LaYRu4Sb4 (lanthanum yttrium ruthenium antimonide) (space group C2/m, #12), -0.75% axial strain in the [001] direction | RPBE | calculated band gap 0.00 eV
ordered PbS0.5Se0.5 (space group P4/nmm, #129), applied [100]–[001] shear of +0.75% | rVV10 | lowest q = 0 optical phonon frequency ν_opt (minus sign if imaginary) 16.04 cm-1
hcp Ni | MACE-MPA-0 (machine-learned potential) | G_H 83.71 GPa | Young's modulus (Voigt–Reuss–Hill average) 220.9 GPa | energy relative to the face-centred cubic (fcc) structure 14.81 meV per atom | ν (Hill average) 0.319 | speed of sound (longitudinal, polycrystalline) 5.937 km s⁻¹ | transverse wave speed c_T in a polycrystalline solid 3.059 km s⁻¹; vs experiment: Ni (Fm-3m): shear modulus 78 GPa (approximate), Young's modulus 210 GPa (298 K), longitudinal speed of sound 6.04 km/s (polycrystal, 295 K), transverse speed of sound 3 km/s (isotropic); Ni (fcc, Fm-3m): Poisson's ratio 0.31 (298 K)
WMoS3O (space group Imma, #74) | DFT (PBEsol) | mean density of states in a window of roughly ±0.4 eV centred on E_F 0.586 states/eV per atom
SnSi2C3 (space group P3m1, #156), under biaxial strain of -2% in the (0001) plane | RPBE+D3 | atomic volume 12.3 A^3/atom
ordered Cu3P0.5As0.5 (space group P4/mmm, #123) | PET-OMAD-S (machine-learned potential) | atomic volume 12.1 A^3/atom
perovskite-type GdRh3B, uniaxial [001] strain of -3.6%, laterally clamped | DFT-LDA | mean density of states in a window of roughly ±0.2 eV centred on E_F 0.658 states/eV per atom | electron spin polarization in an energy window around E_F 0.02 % | largest local spin magnetic moment μ_spin 6.905 Bohr magnetons
InGa5As3Sb3 (space group Cm, #8) | DFT (PBEsol) | shortest center-to-vertex distance in the Ga coordination polyhedron 2.443 Å | longest Ga bond length in the first coordination shell 2.679 Å
Nb2CN (space group Pmm2, #25) | BLYP | atomic volume 11.7 A^3/atom
SrMg2FeH8 (space group P-3m1) | DFT (PBE) | formation enthalpy -0.38 eV atom⁻¹
K2TaNbO6 (space group Fm-3m) | DFT (PBEsol) | mean high-frequency relative permittivity 5.930 | isotropically averaged refractive index n(λ → ∞) 2.435 | n_e − n_o 0.000; vs experiment: KTa0.5Nb0.5O3 (alloy): refractive index 2.275 (film, at 488 nm)
Y2O3 (yttrium oxide) (space group P-42_1c, #114), under biaxial strain of +2.4% in the (110) plane | DFT (PBEsol) (remark: doubtful) | hole conductivity effective mass (directional harmonic mean) 2.730 m_0